Simulation summary

A $\mathrm{V_{Nb}}$[0] center in ordered Ta$_{0.5}$Nb$_{0.5}$C in P$\bar{6}$m2, hexagonal (32-site supercell) was studied in LDA, where its D(E) averaged from about 0.4 eV below to about 0.4 eV above E$_{F}$ equals 0.342 states/eV per atom. Within GGA-PBEsol, the (100) facet of Ti$_{8}$CN$_{3}$ in Cmmm, orthorhombic (film 3.5 angstroms in thickness) is found to have a surface formation energy of 2.57 J/m2. Within MACE-MPA-0 (machine-learned potential), Cl substituting for O (site 2 of 2) in GaAlO3 in R3 (1 in 24) is found to have a substitutional energy of 3.43 eV. The (100) facet of ordered Ga$_{0.4}$Al$_{0.6}$As in I$\bar{4}$m2, tetragonal (film 6.1 angstroms in thickness) was studied in rSCAN, where its electron affinity equals 4.97 eV. Ga$_{2}$CS in R3m, rhombohedral was studied in GGA-PBEsol, where its electron effective mass equals 0.31 m0. Within LAK, the (11$\bar{2}$0) facet of lanthanum lutetium oxide in P3m1, trigonal (film 3.8 angstroms in thickness) is found to have a theoretical band gap of 3.30 eV. In experiments on LaLuO3 (Pnma), the optical gap is 5.6 eV (at an unstated temperature, on a single crystal). Within PBE+rVV10L, the (100) surface of CuBiOTe in P4/nmm (6.0 Å film) (remark: doubtful) is found to have a D(E) averaged from about 0.2 eV below to about 0.2 eV above E$_{F}$ of 0.141 states/eV per atom. A $\mathrm{N_{C}}$ center in ordered Si$_{1.5}$Ge$_{0.5}$C in I$\bar{4}$m2, tetragonal (doped with 25% nitrogen) was studied in LAK, where its D(E) averaged from about 0.4 eV below to about 0.4 eV above E$_{F}$ equals 0.149 states/eV per atom. Within LDA (VWN), the (010) facet of WVSi$_{4}$ in Cmmm, orthorhombic (film 11.7 angstroms in thickness) (remark: doubtful: it includes the strain energy of another functional's geometry) is found to have a surface formation energy of 2.62 J/m2. The (10-10) surface of AgLiCl2 in R-3m (5.4 Å film) was studied in HSE03, where its electron affinity equals 3.25 eV. Mo$_{2}$W$_{5}$ in Fmmm, orthorhombic was studied in GGA-PBE, where its D(E) averaged from about 0.2 eV below to about 0.2 eV above E$_{F}$ equals 0.495 states/eV per atom. Within HSE06@PBE, ordered MgS$_{0.5}$Te$_{0.5}$ in P3m1, trigonal is found to have a theoretical largest spacing between adjacent energy levels near the Fermi level of 2.393 eV and a theoretical E$_{LUMO}$ − E$_{HOMO}$ of 2.393 eV. The (010) facet of δ-zinc chloride (film 11.7 angstroms in thickness) was studied in HSE06@PBE, where its theoretical band gap equals 5.17 eV. The (11-20) surface of SrBi2O6 in P-31m (11.1 Å film) was studied in r²SCAN, where its average nearest-neighbour interatomic distance equals 2.113 angstrom, its extent of the slab's atomic coordinates along the surface normal equals 10.35 angstrom and its shortest interatomic distance equals 1.956 angstrom. Within GGA-PBEsol, a $\mathrm{V_{Hf}}$[0] center in scheelite-type hafnium germanate (pure-element reservoirs, 24-atom supercell) is found to have a defect formation energy of 17.10 eV. Within GGA-PBEsol, a $\mathrm{Ga_{Ge}}$ center (site 2 of 2) in ordered Ge$_{0.125}$Si$_{0.875}$ in Pm, monoclinic (1 out of 4) is found to have a substitutional energy of 0.57 eV.